Calculated properties

PbFCl-type BaBrF
functional: r2SCAN and r2SCAN+rVV10
clamped-ion dielectric permittivity ε(∞): 3.10
ionic contribution to the dielectric constant: 4.95
RI: 1.76
linear birefringence: 0.020
reflectivity below the band gap: 0.076
electronic polarizability α_e: 7.35 Å³ per formula unit
experimental value: refractive index = 1.724 (powder, at 589 nm, along c, grain immersion in white light)

BaLu2O4 [Pnma]
functional: r2SCAN
clamped-ion dielectric permittivity ε(∞): 4.11
ionic contribution to the dielectric constant: 13.3
RI: 2.03
linear birefringence: 0.032
reflectivity below the band gap: 0.115
electronic polarizability α_e: 12.6 Å³ per formula unit

monoclinic BaCaFe4O7 [Cc, #9]
functional: HSE06
clamped-ion dielectric permittivity ε(∞): 4.16
RI: 2.04
linear birefringence: 0.033
reflectivity below the band gap: 0.117
electronic polarizability α_e: 22.3 Å³ per formula unit

rhombohedral PrAlH6 [R-3m, #166]
functional: r2SCAN
remark: has imaginary modes
clamped-ion dielectric permittivity ε(∞): 5.90
RI: 2.43
linear birefringence: 0.024
reflectivity below the band gap: 0.174
electronic polarizability α_e: 11.2 Å³ per formula unit
frequency of the highest polar LO mode: 1582 cm^-1

rhombohedral Li3Fe2(PO4)3 [R-3, #148]
functional: r2SCAN+U and HSE06
clamped-ion dielectric permittivity ε(∞): 3.01
ionic contribution to the dielectric constant: 5.85
RI: 1.74
linear birefringence: 0.008
reflectivity below the band gap: 0.072
electronic polarizability α_e: 21.7 Å³ per formula unit

monoclinic C3H12Li2N6O7S [C2/c, #15]
functional: r2SCAN and r2SCAN+rVV10
clamped-ion dielectric permittivity ε(∞): 2.40
ionic contribution to the dielectric constant: 2.79
RI: 1.55
linear birefringence: 0.091
reflectivity below the band gap: 0.046
electronic polarizability α_e: 21.0 Å³ per formula unit

CaGeO3 wollastonite
functional: HSE06
clamped-ion dielectric permittivity ε(∞): 2.83
RI: 1.68
linear birefringence: 0.026
reflectivity below the band gap: 0.065
electronic polarizability α_e: 6.54 Å³ per formula unit

hemimorphite (Zn4Si2O7(OH)2·H2O)
functional: r2SCAN
clamped-ion dielectric permittivity ε(∞): 2.67
ionic contribution to the dielectric constant: 3.14
RI: 1.64
linear birefringence: 0.026
reflectivity below the band gap: 0.058
electronic polarizability α_e: 19.6 Å³ per formula unit
experimental value: refractive index = 1.62 (hemimorphite, at 589 nm, single value), size of the birefringence = 0.022 (hemimorphite, at 589 nm)

tetragonal AgZn2AlTe4 [I-42m, #121]
functional: HSE06
clamped-ion dielectric permittivity ε(∞): 7.34
RI: 2.71
linear birefringence: 0.005
reflectivity below the band gap: 0.212
electronic polarizability α_e: 37.8 Å³ per formula unit

Mg2SiO4 [Cmc21]
functional: HSE06
clamped-ion dielectric permittivity ε(∞): 3.05
RI: 1.75
linear birefringence: 0.037
reflectivity below the band gap: 0.074
electronic polarizability α_e: 5.88 Å³ per formula unit
experimental value: Mg2SiO4 (forsterite, Pnma): size of the birefringence = 0.035 (at 589 nm); Mg2SiO4 (olivine): refractive index = 1.651 (at 589 nm, mean index)

rhombohedral ScRhF6 [R-3, #148]
functional: HSE06
clamped-ion dielectric permittivity ε(∞): 2.58
RI: 1.61
linear birefringence: 0.033
reflectivity below the band gap: 0.054
electronic polarizability α_e: 8.71 Å³ per formula unit

monoclinic Li5TaO5 [C2/m, #12]
functional: r2SCAN
clamped-ion dielectric permittivity ε(∞): 3.39
ionic contribution to the dielectric constant: 16.8
RI: 1.84
linear birefringence: 0.074
reflectivity below the band gap: 0.088
electronic polarizability α_e: 11.3 Å³ per formula unit

orthorhombic Cu3GeO4 [Pmn21, #31]
functional: PBEsol+U
clamped-ion dielectric permittivity ε(∞): 8.72
ionic contribution to the dielectric constant: 5.83
RI: 2.95
linear birefringence: 0.733
reflectivity below the band gap: 0.244
electronic polarizability α_e: 16.0 Å³ per formula unit

Tb2O3 [Ia-3]
functional: HSE06
clamped-ion dielectric permittivity ε(∞): 3.62
RI: 1.90
linear birefringence: 0.000
reflectivity below the band gap: 0.097
electronic polarizability α_e: 8.46 Å³ per formula unit
experimental value: electronic permittivity = 4.5 (cubic C-type), refractive index = 1.964 (at 589 nm)

rhombohedral CsNdS2 [R-3m, #166]
functional: r2SCAN and r2SCAN+rVV10
clamped-ion dielectric permittivity ε(∞): 4.66
ionic contribution to the dielectric constant: 7.72
RI: 2.16
linear birefringence: 0.177
reflectivity below the band gap: 0.135
electronic polarizability α_e: 16.2 Å³ per formula unit

Cd2Ge2As3P [C2]
functional: HSE06
clamped-ion dielectric permittivity ε(∞): 11.7
RI: 3.42
linear birefringence: 0.059
reflectivity below the band gap: 0.300
electronic polarizability α_e: 36.1 Å³ per formula unit

monoclinic CaMnP4O12 [C2/c, #15]
functional: HSE06
clamped-ion dielectric permittivity ε(∞): 2.44
RI: 1.56
linear birefringence: 0.024
reflectivity below the band gap: 0.048
electronic polarizability α_e: 18.7 Å³ per formula unit

orthorhombic RbB3O5 [P212121, #19]
functional: HSE06
clamped-ion dielectric permittivity ε(∞): 2.29
RI: 1.51
linear birefringence: 0.089
reflectivity below the band gap: 0.042
electronic polarizability α_e: 8.28 Å³ per formula unit

triclinic Zn2MnTaO6 [P1, #1]
functional: HSE06
clamped-ion dielectric permittivity ε(∞): 4.82
RI: 2.19
linear birefringence: 0.153
reflectivity below the band gap: 0.140
electronic polarizability α_e: 14.4 Å³ per formula unit

hexagonal BaFe2O4 [P6322, #182]
functional: HSE06
clamped-ion dielectric permittivity ε(∞): 3.87
RI: 1.97
linear birefringence: 0.036
reflectivity below the band gap: 0.106
electronic polarizability α_e: 13.3 Å³ per formula unit

Na3P3O6N3H3·H2O [C2]
functional: HSE06
clamped-ion dielectric permittivity ε(∞): 2.38
RI: 1.54
linear birefringence: 0.016
reflectivity below the band gap: 0.046
electronic polarizability α_e: 16.7 Å³ per formula unit

tetragonal TaMoO4 [I41md, #109]
functional: r2SCAN+U and HSE06
clamped-ion dielectric permittivity ε(∞): 8.24
ionic contribution to the dielectric constant: 37.1
RI: 2.87
linear birefringence: 0.402
reflectivity below the band gap: 0.234
electronic polarizability α_e: 11.8 Å³ per formula unit

Nb2Se9 [C2/c]
functional: r2SCAN and r2SCAN+rVV10
clamped-ion dielectric permittivity ε(∞): 8.46
ionic contribution to the dielectric constant: 3.94
RI: 2.91
linear birefringence: 0.679
reflectivity below the band gap: 0.239
electronic polarizability α_e: 48.6 Å³ per formula unit

Ni3Mo2O8(SeO3) [P-1]
functional: HSE06
clamped-ion dielectric permittivity ε(∞): 4.33
RI: 2.08
linear birefringence: 0.112
reflectivity below the band gap: 0.123
electronic polarizability α_e: 25.2 Å³ per formula unit

NaAg3O2 [Ibam]
functional: HSE06
clamped-ion dielectric permittivity ε(∞): 5.25
RI: 2.29
linear birefringence: 0.127
reflectivity below the band gap: 0.154
electronic polarizability α_e: 13.3 Å³ per formula unit

delta-Y2S3 [P21/m]
functional: r2SCAN
clamped-ion dielectric permittivity ε(∞): 5.95
ionic contribution to the dielectric constant: 9.17
RI: 2.44
linear birefringence: 0.015
reflectivity below the band gap: 0.175
electronic polarizability α_e: 17.8 Å³ per formula unit
experimental value: refractive index = 2.61 (at 589 nm, only one index listed)

orthorhombic InAlN2 [Pmc21, #26]
functional: r2SCAN
clamped-ion dielectric permittivity ε(∞): 5.50
ionic contribution to the dielectric constant: 4.62
RI: 2.35
linear birefringence: 0.058
reflectivity below the band gap: 0.162
electronic polarizability α_e: 7.31 Å³ per formula unit

triclinic Co(CH4N2S)2(SCN)2 [P-1, #2]
functional: HSE06
clamped-ion dielectric permittivity ε(∞): 3.53
RI: 1.88
linear birefringence: 0.384
reflectivity below the band gap: 0.093
electronic polarizability α_e: 29.5 Å³ per formula unit

rhombohedral HfTiF6 [R-3m, #166]
functional: HSE06
clamped-ion dielectric permittivity ε(∞): 2.12
RI: 1.46
linear birefringence: 0.013
reflectivity below the band gap: 0.035
electronic polarizability α_e: 9.12 Å³ per formula unit

tetragonal CuAlSiSe4 [I-4, #82]
functional: r2SCAN
clamped-ion dielectric permittivity ε(∞): 6.59
ionic contribution to the dielectric constant: 1.99
RI: 2.57
linear birefringence: 0.044
reflectivity below the band gap: 0.193
electronic polarizability α_e: 25.3 Å³ per formula unit

Bi2MgSnO6 [R3]
functional: HSE06
clamped-ion dielectric permittivity ε(∞): 4.88
RI: 2.21
linear birefringence: 0.048
reflectivity below the band gap: 0.142
electronic polarizability α_e: 18.0 Å³ per formula unit

monoclinic Fe(NH3)2C2O4 [C2/c, #15]
functional: HSE06
clamped-ion dielectric permittivity ε(∞): 2.38
RI: 1.54
linear birefringence: 0.106
reflectivity below the band gap: 0.046
electronic polarizability α_e: 11.6 Å³ per formula unit